Simulation summary

With r²SCAN+rVV10+SOC, we obtain for substitutional Lu on the La site (LuLa) in RbLaS2 in R-3m, no. 166 (1 in 7) a substitution energy of 0.46 eV.

Calculations on Sn3GeSi2N8 in Pm, no. 6 with GGA-PBE yield a volume of 13.7 Å³/atom.

Calculations on a neutral vacancy on the Zr sublattice (VZr) (next to 3 C) in Zr4Al2CN in P-3m1, no. 164 (32-atom cell) with GGA-PBEsol yield a mean outward shift of the defect site's first shell of neighbours of 0.119 Å and a largest shift of a host atom of 0.120 Å.

Calculations on As substituting for Si (next to 3 Ge and 1 Si) in Ge2Si3 in P-1 (1 in 18) with r²SCAN (remark: doubtful: it includes the strain energy of another functional's geometry) yield a substitution energy of 0.64 eV.

With r²SCAN, we obtain for Y3InN4 in Pm-3m, no. 221 a density of 6.367 g/cm³, a mean distance to the nearest neighbour of 2.425 Å, a lattice constant a of 4.851 Å, a mean distance from Y to its 6 nearest neighbours of 2.425 Å and a mean distance from In to its 6 nearest neighbours of 2.425 Å.

Calculations on alpha-Ge3N4 with HSE yield a calculated widest gap near the Fermi level of 3.737 eV and a calculated gap between filled and empty levels of 3.737 eV.

Calculations on substitutional F on the O site (FO) in beta-TaNO in P21/c, no. 14 (1 in 8) with SCAN (remark: doubtful: it includes the strain energy of another functional's geometry) yield a substitution energy of 0.74 eV.

Calculations on the (110) surface of K in Im-3m (7.5 Å film) with r²SCAN yield a work function of 2.41 eV. When it is measured, the work function is 2.39 eV (single crystal, (110) face).

With GGA-PBE, we obtain for the (110) Ca3BN3 surface in P4/mmm, no. 123 (5.1 Å film) an electron affinity of 2.02 eV.

Calculations on the (100) Ca4Bi2O surface in I4/mmm, no. 139 (4.7 Å film) with LDA yield an ionization energy of 3.15 eV.

Calculations on Cd5HgS3Te2Se in Pm, no. 6 with Stillinger-Weber (force field) yield a shear modulus (Hill average) of 27.52 GPa, a Young's modulus (Hill average) of 70.38 GPa, a highest zone-centre vibration of the computed cell of 357.3 cm⁻¹, an energy of mixing from Cd5HgS3Te3 and Cd5HgS3Se3 in the Pm structure of 3.344 meV/atom, a Poisson's ratio (Hill average) of 0.279 and a longitudinal speed of sound in a polycrystal of 3.910 km/s.

Calculations on Hf3Ge3N4O6 in Amm2, no. 38 with r²SCAN+rVV10 yield a mean electron effective mass of 0.34 m_e.

Calculations on the (11-20) InAlSb2 surface in R3m, no. 160 (4.5 Å film) with HSE06@PBE yield an electron affinity of 3.45 eV.

Calculations on the (11-20) surface of InGa3Sb4 in R3m (4.5 Å film) with GGA-PBE yield a surface energy of 0.31 J/m2.

With GGA-PBE, we obtain for the (010) TiNbO4 surface in Pnc2, no. 30 (9.3 Å film) (remark: doubtful: it includes the strain energy of another functional's geometry) a surface energy of 1.22 J/m2.

With LAK, we obtain for the (11-20) surface of Pb5S2Se2Te in R-3m (8.6 Å film) an electron affinity of 3.33 eV.

Calculations on the (001) surface of rock-salt NaBr in Fm-3m (11.9 Å film) with AM05 yield a surface energy of 0.12 J/m2. As measured, it has a surface energy of 0.178 J/m² ((001) face, extrapolated to 0 K, cleavage or contact angle).

With GGA-PBE, we obtain for a neutral Cd vacancy in CdZnTe2 in P-4m2 (32-atom cell, from the pure elements) (remark: doubtful: it includes the strain energy of another functional's geometry) a formation energy of 1.70 eV.

With LDA, we obtain for the (11-20) InGaMgO4 surface in R3m, no. 160 (6.8 Å film) a calculated band gap of 1.58 eV.

With r²SCAN+rVV10, we obtain for ZrSiTe in P4/nmm, no. 129 a volume of 22.6 Å³/atom. As measured, ZrSiTe (P4/nmm) has a volume of 21.66 Å³/atom (295 K, diffraction).

With PET-OMat-S+D3(BJ) (machine-learned potential), we obtain for substitutional Cu on the Pt site (CuPt) in ZrPtSi in Pnma, no. 62 (1 in 8) a substitution energy of 1.70 eV.

With PBE+D3(BJ), we obtain for a neutral Ga interstitial in InGaSSe in P-6m2 (32-atom cell, from the pure elements) (remark: doubtful) a formation energy of 1.28 eV.

Calculations on the (101) Ge surface in I4/mmm, no. 139 (10.3 Å film, hydrogen-capped) with HSEsol yield an electron affinity of 3.67 eV.

Calculations on neutral Ge on the Si site (GeSi) (next to 5 Si and 5 W) in W3Ge2Si4 in Fmm2, no. 42 (27-atom cell, from the pure elements) with vdW-DF (remark: doubtful: it includes the strain energy of another functional's geometry) yield a formation energy of 0.83 eV.

With GGA-PBE, we obtain for the (111) surface of L12 MnNi3 in Pm-3m (4.1 Å film) a surface energy of 1.96 J/m2.

With LDA, we obtain for the (11-20) Au3AgIn surface in P3m1, no. 156 (9.2 Å film) a work function of 4.92 eV.

Calculations on a freestanding sheet of In2TeSe with WC yield a calculated widest gap near the Fermi level of 1.088 eV and a calculated gap between filled and empty levels of 1.088 eV.

Calculations on CoAu in P4/mmm, no. 123 with GGA-PBE yield a volume of 14.6 Å³/atom.

With GGA-PBE, we obtain for the (110) SrHfZn2 surface in P4/mmm, no. 123 (9.8 Å film) a density of states within about 0.2 eV of the Fermi level of 0.754 states/eV per atom.

Calculations on neutral C at an interstitial site (C_i) in La2TiMoN4 in P-6m2, no. 187 (32-atom cell, from the pure elements) with GGA-PBEsol yield a formation energy of 3.20 eV.

Calculations on neutral Fe on the Mg site (FeMg) (site 3 of 3) in Mg6CdFeO8 in P4/mmm, no. 123 (32-atom cell, from the pure elements) with GGA-PBE yield a formation energy of 3.51 eV.

Calculations on BaSrSbVO6 in F-43m, no. 216 with GGA-PBEsol (remark: doubtful) yield a density of states within about 0.4 eV of the Fermi level of 0.398 states/eV per atom and a spin polarisation near the Fermi level of 96.54 %.